Computed values

compound; symmetry; lab value; method; volume [Å³/atom]
Fe3CoSi4; #1; -; r²SCAN; 10.8
Al2Mo3O12 (aluminium molybdate); #230; -; r²SCAN; 14.0
AlTi4Si2N8; #160; -; r²SCAN; 10.0
KCa3Nb4O12; #204; -; r²SCAN; 12.4
SbAs7Cl20; #1; -; rev-vdW-DF2; 30.6
SrZn(CN2)2; #142; -; r2SCANh; 12.8
MnSiN2 (manganese silicon nitride); #29; MnSiN2 (Pna21): volume = 10.83 Å³/atom (diffraction); r²SCAN; 10.6
Ti4NbN4; #87; -; GGA-PBEsol; 10.4